First-principles data

In experiments on Mg0.5Zn0.5O (alloy), the band gap is 4.5 eV (film, metastable solid solution). Within optB88-vdW, ordered Mg0.5Zn0.5O in R-3m (+0.8% uniaxial strain along [1-100]) is found to have a calculated band gap of 2.74 eV.
ZnBeS2 in P3m1 was studied in DFT (PBEsol), where its hole effective mass m_h* harmonically averaged over directions equals 0.548 m0, its VRH shear modulus G equals 44.36 GPa, its E_VRH equals 113.4 GPa, its elastic stiffness constant C11 equals 141.9 GPa and its elastic stiffness constant C12 equals 56.74 GPa.
Within DFT (PBEsol), AlW2Ti in P4/mmm (remark: without LO-TO splitting) is found to have a highest phonon wavenumber at q = 0 (without LO–TO splitting) of 358 1/cm.
W2TaTi in P4mm was studied in DFT (PBEsol), where its ρ_0λ averaged over transport directions equals 5.683 10⁻¹⁶ Ω m², its product of resistivity and electron mean free path in the ab plane equals 5.159 10⁻¹⁶ Ω m², its ρλ figure of merit for c-axis transport equals 7.132 10⁻¹⁶ Ω m², its Hill-averaged Poisson ratio equals 0.346, its longitudinal wave velocity of the polycrystalline aggregate equals 4.574 km s⁻¹ and its transverse acoustic velocity v_T in polycrystalline form equals 2.217 km s⁻¹.
Ga3Li in Pm-3m was studied in DFT (LDA), where its DOS within ~0.2 eV of E_F equals 0.318 states/eV per atom and its mean Fermi speed equals 13.03 10⁵ m/s.
Within PET-OMat-S (machine-learned potential), CuAuInSb in P3m1 is found to have a lowest q = 0 optical phonon frequency ν_opt (minus sign if imaginary) of 78.71 1/cm.
In experiments on V2Zr (Fd-3m), the volume is 17.09 Å³/atom (diffraction). Within DFT (PBE), C15 V2Zr in Fd-3m is found to have an atomic volume of 16.6 Å^3/atom.
Within DFT (PBEsol), MoVN2 in P-6m2 is found to have a product of resistivity and electron mean free path in the ab plane of 8.194 10⁻¹⁶ Ω m² and a ρλ figure of merit for c-axis transport of 108.7 10⁻¹⁶ Ω m².
Within HSE06@PBE, Zn2BeS2Se in P3m1 (+1.5% biaxial strain in the (0001) plane) is found to have a calculated band gap of 3.12 eV.
Measurements on NbAs (I41md) find a bulk modulus of 180 GPa (tetragonal, high-pressure XRD). NbAs in I41md was studied in DFT (PBEsol), where its K_0 equals 177 GPa.
Al2CuTi in P4/mmm was studied in DFT (r2SCAN), where its atomic volume equals 14.4 Å^3/atom.
Measurements on unstrained Ba (bcc, Im-3m) find a resistivity of 35.9 μΩ cm (293 K). Ba in Im-3m (+2.4% uniaxial strain along [111], other dimensions held) was studied in DFT (r2SCAN), where its ρ(300 K) equals 25.3 uOhm cm.
Measurements on unstrained Si (Fd-3m) find a smallest direct gap of 3.3 eV (approximate direct optical transition threshold). Within rSCAN, hexagonal diamond elemental silicon (+3% biaxial strain in the (10-10) plane) is found to have a calculated E_g (direct) of 1.030 eV.
Pd3Mo in I4/mmm was studied in DFT (PBEsol), where its Debye temperature (elastic) equals 405.6 K.
Within DFT (r2SCAN), titanium orthosilicate in I-4m2 is found to have a calculated band gap of 2.42 eV.
When SrSe (Fm-3m) is measured, the smallest direct gap is 4.47 eV (NaCl type, single crystal, 2 K, direct gap at X point). NaCl-type strontium monoselenide was studied in DFT (PBE), where its calculated E_g (direct) equals 2.805 eV.